## AlAs
DFT-PBE results
computed bandgap: 1.46 eV
expt.: band gap 2.16 eV (298 K)

## ordered CsCl0.6Br0.4 [Cmmm], +2% uniaxial strain along [010]
PBE0@PBE results
computed bandgap: 6.77 eV

## NbMo3S8 [Imm2]
DFT (LDA) results
computed bandgap: 0.00 eV

## BN [F-43m]
PBE0 results
computed bandgap: 6.60 eV
expt.: band gap 6.4 eV (cubic)

## Sc3Y2N5 [I4/mmm]
PBEsol0 results
remark: doubtful: the step to a band edge, which was taken from another method's bands, may not hold here
computed bandgap: 1.55 eV

## La2RuAlO6 [P4/mmm]
HSEsol results
computed bandgap: 0.00 eV

## AlB2N3 [Fmm2]
DFT-r2SCAN results
computed bandgap: 3.39 eV

## ordered Sc0.5In0.5N [R-3m], -0.75% uniaxial strain along [0001]
DFT-r2SCAN results
computed bandgap: 2.37 eV

## Sn2TeSSe2, sheet, +1.5% biaxial strain in its plane
HSEsol results
computed bandgap: 0.00 eV

## Pb2SnTiO6 [P4/mmm]
DFT-PBE results
computed bandgap: 1.85 eV

## defect chalcopyrite HgGa2S4 [I-4], +1% biaxial strain in the (001) plane
DFT-PBE results
computed bandgap: 1.75 eV
expt.: unstrained HgGa2S4 (I-4): band gap 2.84 eV

## corundum-type In2O3 [R-3c], +1% biaxial strain in the (0001) plane
DFT-PBE results
computed bandgap: 1.12 eV
expt.: unstrained In2O3 (corundum type, R-3c): band gap 3.0 eV (approximate)

## ordered AlP0.25As0.5Sb0.25 [Pm], +2.4% uniaxial strain along [001]
DFT (LDA) results
computed bandgap: 0.64 eV

## cubic perovskite CsSnBr3, +2.4% biaxial strain in the (001) plane
GW (G0W0@PBE) results
computed bandgap: 1.11 eV

## ScPb2NbO6 [Pmm2]
DFT-r2SCAN results
computed bandgap: 2.70 eV
expt.: ScPb2NbO6 (alloy, Pm-3m): band gap 3.2 eV (optical absorption edge)

## ordered PbS0.5Se0.5 [R-3m]
GW (G0W0@PBE) results
computed bandgap: 0.63 eV
expt.: PbS0.5Se0.5 (alloy, Fm-3m): band gap 0.33 eV (300 K)

## TiGeSi2O8 [P3m1]
GW (G0W0@PBE) results
computed bandgap: 7.09 eV

## SnHfSi2O8 [Pm], Pm order with 22% unlike pairs
DFT-PBEsol results
remark: doubtful: a label or description may not fit the structure that was computed
computed bandgap: 2.30 eV

## NbSSe, nanosheet
PBE+SOC results
computed bandgap: 0.00 eV

## InBSb2 [P3m1]
DFT-PBE results
computed bandgap: 0.00 eV

## YB3O6 [Ibam], +2.4% biaxial strain in the (100) plane, other dimensions held
HSE06@PBE results
computed bandgap: 6.84 eV

## Ga2PAs [P3m1]
DFT-PBEsol results
computed bandgap: 0.82 eV
expt.: GaP0.5As0.5 (alloy, F-43m): band gap 2.05 eV

## α-NaS [P-62m], +3% uniaxial strain along [11-20]
DFT-PBE results
computed bandgap: 0.79 eV

## LaYSc2O6 [P-3m1], +1.5% biaxial strain in the (0001) plane
DFT (LDA) results
computed bandgap: 3.15 eV